[r2SCAN] potassium tricyanomethide (KC₄N₃) [R3̄c]: volume = 16.6 Å3/atom
[r2SCAN] Gd2Pd2Bi [P4/mbm]: volume = 23.1 Å3/atom
[r2SCAN] Fe₂VGe [Fm3̄m]: volume = 11.9 Å3/atom
[r2SCAN] NaSrZn2Ge2 [P-3m1]: volume = 22.9 Å3/atom
[r2SCAN] CsCu3O4 [P4/mmm]: volume = 18.1 Å3/atom
[r2SCAN+rVV10] NaBe2F5 [P321]: volume = 10.4 Å3/atom
[HSEsol] Mg₃CdS₄ [R3̄m]: volume = 17.9 Å3/atom
[r2SCAN+rVV10] alpha-diarsenic triselenide: volume = 26.1 Å3/atom [lab value: volume 25.93 Å³/atom (diffraction)]
[HSE06] CsVBr₃ [P6₃/mmc]: volume = 33.4 Å3/atom [lab value: volume 31.36 Å³/atom (diffraction)]
[PBE] orthorhombic dicalcium stannide: volume = 32.1 Å3/atom
[r2SCAN] ilmenite-type MnVO₃ [P1̄]: volume = 10.4 Å3/atom
[r2SCAN+rVV10] Ag2CuPS4 [Pmn21]: volume = 19.5 Å3/atom
[r2SCAN] NaMn(CN)₃ [R3̄]: volume = 14.5 Å3/atom [lab value: volume 15.21 Å³/atom (300 K, diffraction)]
[HSEsol] dineodymium tritelluride (Nd₂Te₃) [Pnma]: volume = 31.6 Å3/atom [lab value: volume 31.72 Å³/atom (153 K, diffraction)]
[r2SCAN+rVV10] CsMg₄P₃ [P4/mmm]: volume = 24.7 Å3/atom
[r2SCAN] Li₄Ir₃SnC [P6₃]: volume = 14.1 Å3/atom
[r2SCAN] TiNbAl₂ [P4/mmm]: volume = 16.3 Å3/atom
[r2SCAN+rVV10] Eu2CoO4 [I4/mmm]: volume = 11.9 Å3/atom
[r2SCAN] Bh CoPt: volume = 13.4 Å3/atom [lab value: CoPt (P4/mmm): volume 13.34 Å³/atom (diffraction)]
[r2SCAN+U] NaNiRuO₄ [Imma]: volume = 11.8 Å3/atom
[r2SCAN] KLiSe [P4/nmm]: volume = 24.4 Å3/atom [lab value: volume 24.62 Å³/atom (diffraction)]
[PBE] TiIrP [Pnma]: volume = 14.1 Å3/atom
[r2SCAN] CaMg₃Zn₂P₄ [P3̄m1]: volume = 19.3 Å3/atom
[r2SCAN+U] AgPdCrF₆ [P4₂nm]: volume = 13.8 Å3/atom